Computed values

Formula & Symmetry & System & Functional & Remark & Result & experimental value \\
\hline
tetragonal Na3CoO2(100) surface & P42/mnm & film thickness 13.9 Å & r²SCAN & - & maximum spin magnetic moment on a single atom 1.744 μB & - \\
orthorhombic CrAsTe(100) surface & Pca21 & film thickness 6.3 Å & HSE12 & - & maximum spin magnetic moment on a single atom 3.434 μB & - \\
orthorhombic Ti2VO6(100) surface & Pnnm & film thickness 4.7 Å & HSE & - & maximum spin magnetic moment on a single atom 0.793 μB & - \\
trigonal PbMn2Cl6(10-11) surface & P-31m & film thickness 12.4 Å & HSE12s & - & maximum spin magnetic moment on a single atom 4.648 μB & - \\
orthorhombic WCrO4 & Cmmm & molybdenum at the tungsten position (MoW), 1 in every 4 substituted & r²SCAN & not the ground state & maximum spin magnetic moment on a single atom 2.631 μB & - \\
hexagonal ErH3O3(0001) surface & P63/m & film thickness 5.2 Å & GGA-PBEsol & not the ground state & maximum spin magnetic moment on a single atom 2.850 μB & - \\
rhombohedral Mn2CrGeS6 & R3 & neutral chromium-on-manganese antisite (CrMn) (site 1 of 2), 30-atom host supercell & HSE & - & maximum spin magnetic moment on a single atom 3.772 μB & - \\
SrNiF4 & - & (010)-cut slab, about 7 Å thick, orientation given in the ordered crystal's axes, with bromine in place of the outermost fluorine & HSE12s & - & maximum spin magnetic moment on a single atom 1.794 μB & - \\
rhombohedral Ca4IrO6 & R-3c & - & DFT-LDA & - & maximum spin magnetic moment on a single atom 0.544 μB & ordered moment 0.42 μB (for Ir, taking the moments' arrangement from a calculation, at 4 K, by neutron diffraction, on a powder) \\
RbErO2 & R-3m & - & r²SCAN & - & maximum spin magnetic moment on a single atom 2.860 μB & - \\
monoclinic Mn2Sn3O8 & C2/m & - & N12 & - & maximum spin magnetic moment on a single atom 4.431 μB & - \\
tetragonal RbLiCdS2 & I-4m2 & palladium at the lithium position (PdLi), 1 in every 5 substituted & r2SCAN+rVV10 & doubtful: this method may have relaxed the cell to another structure than the given one & maximum spin magnetic moment on a single atom 0.504 μB & - \\
cubic V4PS8 & F-43m & - & HISS & - & maximum spin magnetic moment on a single atom 1.830 μB & - \\
M-gadolinium orthotantalate(010) surface & - & film thickness 11.0 Å & GGA-PBEsol & - & maximum spin magnetic moment on a single atom 6.867 μB & - \\
monoclinic Ag2MnCr2S6(010) surface & C2/m & film thickness 5.1 Å & GGA-PBEsol & - & maximum spin magnetic moment on a single atom 2.895 μB & - \\
monoclinic silver iron oxide(001) surface & C2/c & film thickness 9.9 Å & HISS & doubtful: the run may have ended in a false, metastable or unconverged electronic or spin state & maximum spin magnetic moment on a single atom 2.587 μB & - \\
orthorhombic chromium thiochloride & Pmmn & atomically thin sheet, 1-layer-thick film & PBEsol+SOC & - & maximum spin magnetic moment on a single atom 2.903 μB; magnitude of the largest atomic orbital magnetic moment 0.019 μB & - \\
tetragonal AgCuAsO4 & I-4 & - & AM05 & doubtful: the moment doesn't fit the electron count, so bands are partly filled on this k-mesh & maximum spin magnetic moment on a single atom 0.481 μB & - \\
orthorhombic AgCo2NiF8(010) surface & Cmmm & film thickness 10.2 Å & GGA-PBEsol & not the ground state & maximum spin magnetic moment on a single atom 2.833 μB & - \\
monoclinic Ta3V3O13 & Cm & - & GGA-PBEsol & doubtful: it relaxed to a cell whose proportions differ from the given one's by over 8% & maximum spin magnetic moment on a single atom 1.118 μB & - \\
tetragonal K2NaMnCl6 & I4/m & - & r2SCAN+rVV10 & - & maximum spin magnetic moment on a single atom 3.745 μB & - \\
AgMnInTe3 & P1 & - & r²SCAN & - & maximum spin magnetic moment on a single atom 4.461 μB & - \\
hexagonal Ni2Mo3O8 & P63mc & hydrogen at the oxygen position (HO) (next to 2 Mo and 2 Ni), 1 in every 16 substituted & r²SCAN & doubtful: the cells may differ in a second way, such as a distortion that only some of them made, so their differences needn't come from the stated change & maximum spin magnetic moment on a single atom 1.652 μB & - \\
Nb3MnS6 & P6322 & - & HSE & - & maximum spin magnetic moment on a single atom 4.407 μB & - \\
rhombohedral BaMg2As2O8 & R-3 & molybdenum at the arsenic position (MoAs), 1 in every 8 substituted & GGA-PBEsol & doubtful: differences from other cells or methods may come from unequal k-meshes, smearings or other settings & maximum spin magnetic moment on a single atom 0.435 μB & - \\
monoclinic MoTlOI4 & C2 & atomically thin sheet, 3L & HSE & not the ground state & maximum spin magnetic moment on a single atom 0.506 μB & - \\
BaTiF5 & C2/c & - & GGA-PBEsol & - & maximum spin magnetic moment on a single atom 0.735 μB & - \\
tetragonal gadolinium ditelluride(100) surface & P4/nmm & film thickness 8.8 Å & PBEsol+SOC & - & maximum spin magnetic moment on a single atom 6.720 μB; magnitude of the largest atomic orbital magnetic moment 0.091 μB & - \\
Pb2UCoO6 & Fm-3m & - & PBEsol+U & - & maximum spin magnetic moment on a single atom 2.591 μB & - \\
LaVN2 & P3121 & (10-10) surface, 16.0 Å film & GGA-PBEsol & doubtful & maximum spin magnetic moment on a single atom 0.649 μB & - \\
monoclinic CrAuSe4 & P2/m & - & r2SCAN+rVV10 & - & maximum spin magnetic moment on a single atom 2.989 μB & - \\
2H-SiC & P63mc & Au substituting for Si, 1 in 36 & r²SCAN & - & maximum spin magnetic moment on a single atom 0.429 μB & - \\